With DFT (PBEsol), we obtain for TiTaSi2 (P-6m2) (+2.4% uniaxial strain along [001]) a lattice parameter along the a axis of 2.947 Å, a unit cell dimension c of 8.225 Å, a density of 7.781 g cm⁻³, an average distance from each atom to its closest neighbor of 2.646 Å, a shortest center-to-vertex distance in the Ti coordination polyhedron of 2.634 Å and a maximum first-shell bond length around titanium of 2.947 Å.
With rev-vdW-DF2, we obtain for SbB2N3 (No. 193) a lowest zone-centre optic mode frequency (negative when imaginary) of -140.3 1/cm.
Calculations on wurtzite InP (P63mc) with r2SCANh yield a calculated VBM–CBM gap of 1.44 eV. Measurements on InP (P63mc) find a band gap of 1.42 eV (nanostructure, 300 K, photoluminescence).
With DFT (PBEsol), we obtain for ScInN2 (P-6m2) (remark: without LO-TO splitting) a highest-frequency Γ mode without LO–TO splitting of 539 1/cm.
With DFT (PBE), we obtain for TiAg (Pm-3m) an electronic DOS in a window of about ±0.2 eV centered on the Fermi energy of 0.884 states/eV per atom, an average vF of 2.894 10⁵ m/s, a spin polarization near the Fermi level of 5.49 % and a maximum local spin moment of 0.645 μB.
Calculations on Pb2HfSnO6 (No. 107) (at the lattice parameters of Pb2HfTiO6) with HSE06 hybrid DFT yield a calculated VBM–CBM gap of 3.57 eV.
Calculations on BaSrZrTiO6 (No. 47) with PBE0 yield a calculated VBM–CBM gap of 4.49 eV.
With SevenNet-l3i5 (machine-learned potential), we obtain for KLaRu2Se6 (No. 123) an atomic volume of 24.2 A^3/atom.
Calculations on Ta2Si2CGe3 (No. 35) with DFT (PBE) (remark: doubtful: it includes the strain energy of another functional's geometry) yield a ΔHf of 0.26 eV/atom.
With DFT (PBE), we obtain for Ni2AgSn (Fm-3m) (+2.4% biaxial strain in the (111) plane, other dimensions held) an average distance from each atom to its closest neighbor of 2.673 Å, a shortest center-to-vertex distance in the Sn coordination polyhedron of 2.665 Å and a maximum first-shell bond length around tin of 2.744 Å.
With DFT (PBEsol), we obtain for AgAu2 (No. 139) an atomic volume of 17.0 A^3/atom.
With DFT (PBEsol), we obtain for Mn2TeSe (No. 166) (+3% shear deformation between [11-20] and [0001]) a maximum local spin moment of 3.879 μB, a strain energy of 2.285 meV/atom and a σ_shear of 1.201 GPa.